First-principles data

At the TPSS level, trigonal HfSiC2 (P3m1) shows a hole conductivity effective mass (directional harmonic mean) of 0.900 mₑ. According to PBEsol, tetragonal TiSi2C3 (I-4m2) (ε_biax = +3% in the (001) plane, all other strains zero) has a hole conductivity effective mass (directional harmonic mean) of 0.736 mₑ, a strain energy E_s of 26.56 meV/atom and a mean in-plane stress σ_∥ (positive = tensile) of 12.14 GPa. At the PBE level, tetragonal BAl2As2Sb (I-4m2) (remark: doubtful: the gap is so narrow that the bands may be inverted) shows a hole conductivity effective mass (directional harmonic mean) of 0.336 mₑ. According to PBEsol, rock-salt BaTe ([110] axis strained uniaxially by -1.5%) has a hole conductivity effective mass (directional harmonic mean) of 0.361 mₑ, a polycrystalline shear modulus in the Voigt-Reuss-Hill approximation of 18.01 GPa, a VRH Young's modulus of 45.71 GPa, a strain energy E_s of 1.100 meV/atom and a longitudinal stress in uniaxial tension (+) or compression (−) of -0.530 GPa. At the AM05 level, tetragonal LuScP2O8 (I-4m2) shows a hole conductivity effective mass (directional harmonic mean) of 2.646 mₑ and a mixing energy relative to LuPO4 and ScPO4 in the I41/amd structure of 8.848 meV/atom. At the LDA level, cristobalite-type BAsO4 (pressure: 10 GPa) shows a hole conductivity effective mass (directional harmonic mean) of 2.524 mₑ. According to r2SCAN+SOC, antifluorite Li2Se (Fm-3m) (at 2 GPa) has a hole conductivity effective mass (directional harmonic mean) of 0.585 mₑ. At the WC level, tetragonal ScInN2 (P-4m2) shows a hole conductivity effective mass (directional harmonic mean) of 1.085 mₑ. At the r2SCAN level, tetragonal K2CdCl4 (I4/mmm) (remark: doubtful) shows a hole conductivity effective mass (directional harmonic mean) of 2.043 mₑ. According to GLLB-SC, wurtzite AlN (+0.5% isotropic strain within the (10-10) plane) has a hole conductivity effective mass (directional harmonic mean) of 0.742 mₑ. In the lab, CdS (P63mc) shows a hole mass of 0.8 m_e (wurtzite), a shear modulus of 15 GPa (hexagonal, 293 K, polycrystal average from single-crystal data), a Young's modulus of 45 GPa, a C11 of 90.7 GPa and a C12 of 58.1 GPa (hexagonal, single crystal, constant electric field). At the PBEsol level, wurtzite CdS shows a hole conductivity effective mass (directional harmonic mean) of 0.317 mₑ, a polycrystalline shear modulus in the Voigt-Reuss-Hill approximation of 17.32 GPa, a VRH Young's modulus of 47.52 GPa, an elastic modulus C11 of 86.05 GPa and an elastic modulus C12 of 52.72 GPa. At the PBEsol level, fluorite CaF2 (pressure: 10 GPa) shows a hole conductivity effective mass (directional harmonic mean) of 1.750 mₑ. According to PBEsol, α-AlF3 (R-3c) (remark: doubtful) has a hole conductivity effective mass (directional harmonic mean) of 4.104 mₑ. In the lab, unstrained CdTe (F-43m) shows a hole mass of 0.72 m_e. According to PBEsol+D3(BJ), sphalerite-type CdTe (under uniaxial strain of +3% in the [001] direction, other dimensions fixed) has a hole conductivity effective mass (directional harmonic mean) of 0.128 mₑ. At the r2SCAN level, tetragonal GaAlSb2 (P-4m2) shows a hole conductivity effective mass (directional harmonic mean) of 0.140 mₑ. According to r2SCAN+D3(BJ), CdCl2-type CdBr2 (R-3m) ([11-20] axis strained uniaxially by +3%) (remark: doubtful) has a hole conductivity effective mass (directional harmonic mean) of 1.280 mₑ. According to PBEsol+D3(BJ), orthorhombic InAlPAs (Pmm2) (-1% isotropic strain within the (001) plane) has a hole conductivity effective mass (directional harmonic mean) of 0.176 mₑ. At the rev-vdW-DF2 level, GaAlN2 (R3m) (+0.8% biaxial strain in the (0001) plane) shows a hole conductivity effective mass (directional harmonic mean) of 0.551 mₑ, a strain energy E_s of 1.922 meV/atom and a mean in-plane stress σ_∥ (positive = tensile) of 3.548 GPa. According to r2SCAN+D3(BJ), trigonal CaBe2P2 (P-3m1) (lattice fixed to that of CaBe2As2) has a hole conductivity effective mass (directional harmonic mean) of 0.292 mₑ. According to r2SCAN, rhombohedral CaCN2 (R-3m) has a hole conductivity effective mass (directional harmonic mean) of 0.872 mₑ. According to PBE, B1 SrS has a hole conductivity effective mass (directional harmonic mean) of 0.522 mₑ. At the LDA level, Rb3AgBr4 (Pm-3m) (remark: doubtful) shows a hole conductivity effective mass (directional harmonic mean) of 0.932 mₑ. At the rSCAN level, tetragonal InAl3P4 (P-4m2) shows a hole conductivity effective mass (directional harmonic mean) of 0.339 mₑ. As measured, KBr (Fm-3m) has a shear modulus of 7.8 GPa (polycrystal, 298 K), a Young's modulus of 26.9 GPa (cubic, single crystal), a C11 of 34.6 GPa (adiabatic) and a C12 of 5.8 GPa (adiabatic). According to PBEsol, B1 KBr has a hole conductivity effective mass (directional harmonic mean) of 1.266 mₑ, a polycrystalline shear modulus in the Voigt-Reuss-Hill approximation of 8.17 GPa, a VRH Young's modulus of 20.86 GPa, an elastic modulus C11 of 37.03 GPa and an elastic modulus C12 of 4.81 GPa.